CuMn2F6 (space group P-1) was studied in r2SCAN+U, where its formation energy equals -2.57 eV per atom.

rhombohedral Mn₅Nb₂O₁₂ (space group R-3, rhombohedral) was studied in r²SCAN, where its formation energy equals -2.36 eV per atom.

Within r²SCAN, hexagonal CaRh₂B (space group P6₂22, hexagonal) is found to have a formation energy of -0.49 eV per atom.

orthorhombic Rb₂InPaO₅ (space group Ima2, orthorhombic) was studied in r²SCAN, where its formation energy equals -2.55 eV per atom.

NaFeS2 (space group I-42d) was studied in r²SCAN, where its formation energy equals -0.81 eV per atom.

trigonal BaSrAsI (space group P-3m1, trigonal) was studied in r²SCAN, where its formation energy equals -1.72 eV per atom.

Within r2SCAN+U+rVV10, layered double perovskite Cs₄Bi₂MnCl₁₂ is found to have a formation energy of -1.79 eV per atom.

Within r²SCAN, Be15B2C7 (space group R3m) is found to have a formation energy of -0.19 eV per atom.

cubic BaFeO₃ (space group Pm-3m, cubic) was studied in r2SCAN+U+rVV10, where its formation energy equals -2.20 eV per atom.

monoclinic CoVO₃F (space group Pc, monoclinic) was studied in r2SCAN+U, where its formation energy equals -2.16 eV per atom.

Within r2SCAN+U, rhombohedral FeOsCl₆ (space group R-3, rhombohedral) is found to have a formation energy of -0.76 eV per atom.

tetragonal BaCo₂Se₄ (space group I4/m, tetragonal) was studied in r²SCAN, where its formation energy equals -0.81 eV per atom.

CsAg3S2 (space group R-3m) was studied in r²SCAN, where its formation energy equals -0.50 eV per atom.

Within r2SCAN+rVV10, cubic CdInCl₃ (space group Pm-3m, cubic) is found to have a formation energy of -1.21 eV per atom.

TlMgScF6 (space group F-43m) was studied in r2SCAN0, where its formation energy equals -3.68 eV per atom.

Within GGA-PBEsol, tetragonal NiPt₃ (space group I4/mmm, tetragonal) is found to have a formation energy of -0.04 eV per atom.

tetragonal Fe₂NiPd (space group P4/mmm, tetragonal) was studied in GGA-PBE, where its formation energy equals -0.04 eV per atom.

MnCoP (space group P4/nmm) was studied in r2SCAN+rVV10, where its formation energy equals -0.37 eV per atom.

orthorhombic K₂Au₂SnS₄ (space group C222, orthorhombic) was studied in r²SCAN, where its formation energy equals -0.75 eV per atom.

Ta10Ni3Ge3 (space group Fmm2) was studied in r²SCAN, where its formation energy equals -0.33 eV per atom.

Ba3Pb4Te5Se2 (space group I4/mmm) was studied in r2SCAN+rVV10, where its formation energy equals -1.23 eV per atom.

Within GGA-PBE, cubic Li₇Al (space group Fm-3m, cubic) is found to have a formation energy of -0.04 eV per atom.

Within optB86b-vdW, hexagonal GeAs (germanium arsenide) (space group P6₃/mmc, hexagonal) is found to have a formation energy of -0.02 eV per atom.

Within r²SCAN, rhombohedral PON (phosphorus oxynitride) (space group R32, rhombohedral) is found to have a formation energy of -1.23 eV per atom. In experiments on PON (alloy, I-42d), the formation enthalpy is -371.7 kJ/mol (298 K, high-temperature solution calorimetry in sodium molybdate melt).

tetragonal ordered LiSc₂In₀.₅Al₀.₅ (space group P4/mmm, tetragonal) was studied in GGA-PBE, where its formation energy equals -0.25 eV per atom.

ScW7 (space group Im-3m) was studied in r²SCAN, where its formation energy equals 0.14 eV per atom.

2H-LiNbS2 (space group P63/mmc) was studied in r²SCAN, where its formation energy equals -1.51 eV per atom.

Within r²SCAN, rhombohedral NaRuO₃ (space group R-3c, rhombohedral) is found to have a formation energy of -1.37 eV per atom.

Within r²SCAN, tetragonal SiAs₂O₅ (space group I-4, tetragonal) is found to have a formation energy of -1.84 eV per atom.

Within r2SCAN+D4, XeF2 (space group I4/mmm) is found to have a formation energy of -0.65 eV per atom. When it is measured, the formation enthalpy is -39.2 kcal/mol, or -0.567 eV/atom (solid, 298 K).

LaNi3Al2 (space group P6/mmm) was studied in r²SCAN, where its formation energy equals -0.51 eV per atom.

Pb2AuI7 (space group I212121) was studied in GGA-PBE, where its formation energy equals -0.38 eV per atom.